Computed values

Task: estimate the PBEsol result for Ag in R-3m, rhombohedral (under uniaxial strain of +1.5% in the [1-100] direction).
Answer: volume 16.7 Å³ per atom
In experiments on unstrained Ag (Fm-3m), the volume is 17.06 Å³/atom (diffraction).

Task: estimate the r2SCAN+D3(BJ) result for ordered ReSe₀.₇₅Te₁.₂₅ in Pm, monoclinic.
Answer: volume 23.4 Å³ per atom

Task: estimate the SevenNet-l3i5 (machine-learned potential) result for Ag₂AlCo₂P in P3m1, trigonal.
Answer: volume 14.7 Å³ per atom

Q: What does PBE+D3(BJ) give for ordered PtS₀.₇₅Se₁.₂₅ in P3m1, trigonal (ε_biax = -0.8% in the (0001) plane)?
A: The volume is 18.6 Å³ per atom.

Task: estimate the PBE+D3(BJ) result for ScSbSe2Te in R3m.
Answer: volume 26.2 Å³ per atom

Task: estimate the LDA result for Co₂Ge₃Pt₂Si in Pm, monoclinic.
Answer: volume 14.0 Å³ per atom

Task: estimate the PBE result for ordered In₀.₄Al₀.₆As in C2, monoclinic (ε_biax = -1% in the (001) plane).
Answer: volume 25.4 Å³ per atom

Task: estimate the PET-OMAD-S (machine-learned potential) result for α-B₂Mo in P6/mmm, hexagonal.
Answer: volume 8.6 Å³ per atom
Measurements on B2Mo (P6/mmm) find a volume of 8.36 Å³/atom (diffraction).

Task: estimate the PBEsol result for MoNb₃O₆ in R3, rhombohedral.
Answer: volume 11.1 Å³ per atom

Q: What does PBE give for HfTi2NbSi4 in Pmmm?
A: The volume is 15.8 Å³ per atom.

Q: What does SevenNet-0 (machine-learned potential) give for TaTe₈W in P422, tetragonal (remark: doubtful: it relaxed to a cell whose proportions differ from the given one's by over 8%)?
A: The volume is 30.2 Å³ per atom.

Task: estimate the PBE result for Cu₅In₃O₄ in Pm, monoclinic (at a pressure of 1.5 GPa).
Answer: volume 16.0 Å³ per atom

Task: estimate the BKS (force field) result for O₂Si in P6₂22, hexagonal (ε_biax = +1% in the (0001) plane).
Answer: volume 13.9 Å³ per atom
In the lab, unstrained O2Si (P6222) shows a volume of 13.23 Å³/atom (diffraction).

Task: estimate the PET-OMat-S (machine-learned potential) result for FeSi in C2/m, monoclinic.
Answer: volume 12.1 Å³ per atom

Task: estimate the PBEsol result for FeNi₂Pt in Pmma, orthorhombic.
Answer: volume 12.0 Å³ per atom

Q: What does PBE give for Ag₂CuIS₃Te in Cm, monoclinic?
A: The volume is 25.4 Å³ per atom.

Q: What does rev-vdW-DF2 give for MoSn2S6 in R-3?
A: The volume is 21.6 Å³ per atom.

Q: What does r2SCAN+rVV10 give for α-NiS?
A: The volume is 13.0 Å³ per atom.
Experiment gives it a volume of 13.71 Å³/atom (300 K, diffraction).

Q: What does rSCAN give for BaAl2ZrO6 in P4/mmm?
A: The volume is 10.4 Å³ per atom.

Q: What does PBEsol+D3(BJ) give for CdIn₂Se₄ in I-42m, tetragonal (ε_biax = +2.4% in the (001) plane)?
A: The volume is 26.9 Å³ per atom.

Q: What does PET-OMAD-S (machine-learned potential) give for Br₃K₄Sb₃ in Cm, monoclinic?
A: The volume is 35.8 Å³ per atom.

Task: estimate the PBE result for Ga₂Sr in P6/mmm, hexagonal.
Answer: volume 26.6 Å³ per atom

Q: What does PBEsol give for CuCo2InO4 in C2/m (+2% biaxial strain in the (001) plane)?
A: The volume is 10.9 Å³ per atom.

Task: estimate the PET-OMAD-S (machine-learned potential) result for Ga₂InN₆Sc₃ in C2/m, monoclinic (C2/m site ordering, fraction of unlike pairs = 53%).
Answer: volume 10.9 Å³ per atom

Q: What does PBEsol+D3(BJ) give for AuCu₂In in F-43m, cubic?
A: The volume is 14.8 Å³ per atom.

Q: What does PBEsol give for Sn2GeC in P-4m2 (-1% biaxial strain in the (001) plane)?
A: The volume is 21.4 Å³ per atom.

Task: estimate the CHGNet 0.3.0 (machine-learned potential) result for Ag₃Cl₄Li in P-43m, cubic (ε_biax = -2% in the (001) plane).
Answer: volume 26.0 Å³ per atom

Task: estimate the rigid-ion Morse (force field) result for n = 3 Ruddlesden–Popper O₁₀Sr₄Ti₃ (under uniaxial strain of -0.8% in the [100] direction).
Answer: volume 12.8 Å³ per atom

Task: estimate the PBE result for Al₂GaInN₄ in Cm, monoclinic (ε_biax = +0.8% in the (001) plane).
Answer: volume 12.3 Å³ per atom

Task: estimate the PBE result for B11 TiAg in P4/nmm (+0.75% biaxial strain in the (001) plane).
Answer: volume 17.6 Å³ per atom
Measurements on unstrained TiAg (P4/mmm) find a volume of 17.17 Å³/atom (diffraction).

Task: estimate the SevenNet-l3i5+D3(BJ) (machine-learned potential) result for GeMg₂O₆Ti in Cc, monoclinic.
Answer: volume 12.2 Å³ per atom

Q: What does PET-OMat-S (machine-learned potential) give for Al₂Ni₃Pt₃ in Pmmm, orthorhombic (ε_biax = +0.8% in the (001) plane)?
A: The volume is 13.3 Å³ per atom.